Computed values

With PBEsol, we obtain for TiNbNi2Zn2 [P-3m1, no. 164] (under an applied pressure of 20 GPa) a volume per atom of 12 Å3/atom. Calculations on Cd7Sn [Fm-3m, no. 225] with rVV10 yield a volume per atom of 24 Å3/atom. With LDA, we obtain for AlB2-type ScB2 (ε_[0001] = +3%, uniaxial) a volume per atom of 10 Å3/atom. Experiment gives unstrained ScB2 (P6/mmm) a volume of 10.08 Å³/atom (diffraction). With r2SCAN+D3(BJ), we obtain for HfMo2O8 [P-3m1] (-2.4% biaxial strain in the (0001) plane) a volume per atom of 16 Å3/atom. Calculations on Cu2GaPSe4 [I-42m, no. 121] with PBEsol yield a volume per atom of 22 Å3/atom. With vdW-DF-cx, we obtain for LaIrCo2 [C2/m] a volume per atom of 18 Å3/atom. Calculations on T′-phase La2CuO4 ((100)-plane biaxial strain: -2.25%) with r2SCAN+SOC (remark: doubtful: the cell isn't fully relaxed) yield a volume per atom of 14 Å3/atom. In the lab, unstrained La2CuO4 (Cmce) shows a volume of 13.63 Å³/atom (diffraction). With HSE06, we obtain for Pd3CuNi2In6 [R-3, no. 148] a volume per atom of 19 Å3/atom. With rev-vdW-DF2, we obtain for h-BN [P63/mmc] (at 6 GPa) a volume per atom of 8 Å3/atom. In experiments on BN (P63/mmc) at ambient pressure, the volume is 9.04 Å³/atom (diffraction). Calculations on InGeSb [P3m1, no. 156] with PBEsol+D3(BJ) yield a volume per atom of 24 Å3/atom. Calculations on InAl2Sb3 [Pmn2_1, no. 31] with PBEsol yield a volume per atom of 31 Å3/atom. Calculations on Nb3Co2Cu [P-3m1] (+2% uniaxial strain along [11-20]) with HISS yield a volume per atom of 14 Å3/atom. With PET-OMAD-S (machine-learned potential), we obtain for Ga2Al3As5 [C2, no. 5] a volume per atom of 23 Å3/atom. With vdW-DF-cx, we obtain for TiNBr [R-3m, no. 166] (ε_[11-20] = -3%, uniaxial) a volume per atom of 16 Å3/atom. Experiment gives unstrained TiNBr (Pmmn) a volume of 18.26 Å³/atom (diffraction). Calculations on V2SiO5 [I41/amd] (-4.5% uniaxial strain along [001]) with MACE-MPA-0 (machine-learned potential) yield a volume per atom of 11 Å3/atom. With HSEsol, we obtain for ScZrN [P-6m2, no. 187] ((11-20)-plane biaxial strain: -0.75%) a volume per atom of 15 Å3/atom.